Sc17Ti4Ta4C21 [P-1], (011) surface by r2SCAN => E_surf 2.17 J m⁻²
α-Se4N4(20-1) surface by r2SCAN+rVV10 => E_surf 0.23 J m⁻²
orthorhombic Ni3B [Pnma] by RPBE (remark: +2.20 eV and +1.37 eV on other faces) => RPBE ΔE_ads(*C) 2.10 eV
rhombohedral HfSi2N4 [R-3m] by HSE06 => enthalpy of formation -1.14 eV per atom
cubic LiScNbAl(331) surface [F-43m] by r2SCAN => E_surf 1.59 J m⁻²
cubic Sr12Ge3SiO8 [I23] by r2SCAN => bulk modulus B0 57 GPa
tetragonal Al4GeSb2Te [I-42m] by r2SCAN+rVV10 => mean atomic volume 27.9 Å³ per atom
Zn2TeSe [I-42d], interstitial H by the study of a defect in DD-RSH-CAM (with r2SCAN's lattice and size correction) => donor level below the CBM (DD-RSH-CAM) 1.17 eV, defect acceptor ionization energy EA − EV from DD-RSH-CAM 1.55 eV, deepest defect level from the nearest band edge (DD-RSH-CAM) 1.17 eV, DD-RSH-CAM formation energy of H_i⁺ at the VBM referenced to H2 gas 0.84 eV
trigonal Zr16ZnAl3C13S7 [P3m1], non-spin-polarized by r2SCAN => enthalpy of formation -1.12 eV per atom
GaTe [P-3m1] by HSE06 => calculated direct band gap 1.36 eV, calculated SOC-corrected band gap 1.17 eV [measured: GaTe (P63/mmc): smallest direct gap = 1.45 eV (film, optical transmission); GaTe (layered, C2/m): band gap = 1.66 eV (300 K)]
tetragonal BaSr3Mn2Ti2O12 [P-4m2], neutral v(O) center, at the O-rich extreme by r2SCAN => formation enthalpy 3.46 eV
tetragonal Ca5Ge2Po2 [I4_1/acd] by r2SCAN => bulk modulus B0 41 GPa
tetragonal Rb2AgSbO4 [P4/mmm] by HSE06 => calculated Eg 1.29 eV
tetragonal Ni6IrCu [P4/nmm] by r2SCAN => bulk modulus B0 225 GPa
Ni20Sn2GeB6 [Fm-3m], (100) surface, no spin by r2SCAN => E_surf 2.16 J m⁻²
monoclinic Ca2Sb2O5 [P2_1/m] by HSE06 => calculated Eg 3.42 eV
trigonal Li2SnF6(0001) surface [P-31m], against: Si by r2SCAN+rVV10 => ionization energy (IE) calculated with a semilocal XC functional 10.52 eV, EA (semi-local DFT) 4.31 eV
hexagonal MgS [P6_3/mmc] by r2SCAN+rVV10 => density ρ 2.67 g/cm³, energy of cohesion 4.13 eV per atom [measured: MgS (Fm-3m): cohesive energy = 185 kcal/mol (six-coordinate structure); MgS (cubic, Fm-3m): density = 2.68 g/cm³ (298 K)]
Pd6Sn2Si [P-62m] by r2SCAN => elastic shear modulus 47 GPa, elastic modulus (E) 129 GPa
tetragonal Ca2PdAu(110) surface [P4/mmm] by RPBE (remark: relaxed again to a volume 8% larger than its try's) => *OH adsorption energy ΔE from RPBE -1.33 eV, *H2O adsorption energy ΔE from RPBE -0.53 eV, ΔE_OH* − ΔE_H2O* calculated with RPBE -0.80 eV
monoclinic CoTe3 [P2/m] by r2SCAN+rVV10 => enthalpy of formation -0.09 eV per atom
orthorhombic Al3SbTe2Se [Cmc2_1] by HSE06 => calculated direct band gap 2.24 eV, calculated SOC-corrected band gap 2.03 eV
monoclinic Ge3As2P [C2/m] by r2SCAN+rVV10 => net magnetization 0.00 μB/atom
rhombohedral Ag4Cd2Al3(0001) surface [R-3m] by PBEsol => E_surf 0.58 J m⁻²